Simulation summary

When rock salt BaSe (uniaxial strain ∥ [111]: +3.6%) is calculated with DFT (PBEsol), the me* is 0.40 m0.
When InGa2AlSb4 (Cm) is calculated with PET-OMat-S (machine-learned potential), the Debye characteristic temperature from elastic data is 229.1 K.
We ran DFT (PBEsol) on a sheet of CuO (+2.4% uniaxial strain in its plane, at right angles to a shortest lattice vector, other dimensions held) (remark: doubtful) and found that its E_strain is 5.542 meV atom⁻¹.
When FeB-type TiSi (Pnma) (uniaxial strain ∥ [100]: -3%) is calculated with DFT (PBE), the atomic volume is 15 Å3/atom.
We ran DFT (PBE) on ZnTiNiO4 (Imma) and found that its magnetization M is 0.3 μ_B/atom.
When SnGe3Si2N8 (Pm) (+1% (010) biaxial strain, out-of-plane dimension fixed) is calculated with DFT (PBE), the E_strain is 3.020 meV atom⁻¹ and the direction-averaged in-plane stress σip (positive for tension) is 4.020 GPa.
When Ti6BC3 (Amm2) is calculated with DFT-LDA, the formation energy from the elements is -0.6 eV/atom.
When Ti2Te3 (P-31c) (uniaxial strain ∥ [0001]: +1.6%) is calculated with r2SCAN meta-GGA, the ⟨ε⊥⟩ is -0.428 %.
We ran MACE-MPA-0 (machine-learned potential) on Co2CrFe3O8 (R-3m) and found that its atomic volume is 11 Å3/atom.
We ran HSE06@PBE on Ba2ZnS3 (Pnma) (-1% biaxial strain in the (001) plane) and found that its calculated VBM–CBM gap is 3.0 eV. Measurements on unstrained Ba2ZnS3 (Pnma) find a band gap of 3.18 eV (powder, optical absorption spectrum).
When an ultrathin sheet of NbS2 is calculated with MACE-MPA-0 (machine-learned potential), the lowest optical phonon frequency at Γ (imaginary shown as negative) is 182.5 1/cm.
When PbCdS2 (Pmn2_1) (constrained to the PbCdSe2 lattice) is calculated with DFT (PBEsol), the mean nearest-neighbour (NN) spacing is 2.681 Å and the mean distance between the S site and its first-shell neighbors is 2.891 Å.
We ran DFT (PBEsol) on an ultrathin sheet of MoReS4 and found that its vacuum work function is 4.4 eV.
We ran HSE06 hybrid DFT on rutile VO2 (P42/mnm) (remark: doubtful: the gap is so narrow that the bands may be crossed or inverted) and found that its calculated VBM–CBM gap is 0.1 eV. Experimentally, VO2 (phase not stated) has a band gap of 0.6 eV (insulating phase).
We ran LDA (VWN) on sulvanite-type Cu3NbS4 (uniaxial strain ∥ [001]: +2%) and found that its calculated VBM–CBM gap is 1.6 eV.
When CuSiSb2 (P4/mmm) (at p = 2 GPa) is calculated with rSCAN, the atomic volume is 20 Å3/atom.